First-principles data

Q: What does r²SCAN give for Al3B2Sb5 (space group I-4m2) (-1.5% biaxial strain in the (001) plane)?
A: The V/N is 24.2 A^3/atom.

Q: What does CHGNet 0.3.0 (machine-learned potential) give for CoIr₂Zr₄ (space group No. 166)?
A: The V/N is 19.6 A^3/atom.

Task: estimate the HISS result for Y3Cu2In3 (space group P-62m).
Answer: V/N 23.1 A^3/atom

Q: What does PBEsol give for K2ThF6 (space group P-62m)?
A: The V/N is 15.7 A^3/atom.

Task: estimate the r²SCAN result for AgZn5 (space group I4/mcm).
Answer: V/N 16.2 A^3/atom

Q: What does PBEsol give for AlPt₅ (space group No. 65)?
A: The V/N is 14.7 A^3/atom.

Q: What does HSE06 give for Na₂Se₄SnZn (space group No. 121) (I-42m order with 33% unlike pairs)?
A: The V/N is 23.9 A^3/atom.

Task: estimate the HSE06 result for Be2HgSe3 (space group Cc).
Answer: V/N 20.4 A^3/atom

Task: estimate the MACE-MPA-0 (machine-learned potential) result for MoCo2Cu (space group I4/mmm).
Answer: V/N 11.9 A^3/atom

Task: estimate the SevenNet-l3i5 (machine-learned potential) result for AgAuGaBO4 (space group I-4).
Answer: V/N 11.8 A^3/atom

Task: estimate the PBEsol result for N₂OScTa (space group No. 99).
Answer: V/N 13.7 A^3/atom

Q: What does r2SCAN+D3(BJ) give for C₇H₉N (space group No. 43)?
A: The V/N is 9.0 A^3/atom.
Experiment gives C7H9N (Fdd2) a volume of 9.48 Å³/atom (120 K, diffraction).

Q: What does PBEsol give for GeHfPt (space group No. 62) (+0.5% biaxial strain in the (010) plane)?
A: The V/N is 16.6 A^3/atom.

Q: What does r²SCAN give for HfN₄Y₃ (space group No. 65)?
A: The V/N is 13.7 A^3/atom.

Task: estimate the r2SCAN+SOC result for AuCu₈ (space group No. 139).
Answer: V/N 12.1 A^3/atom

Task: estimate the rMS-RPBEl result for Mg2Sc6N (space group Fm-3m).
Answer: V/N 21.8 A^3/atom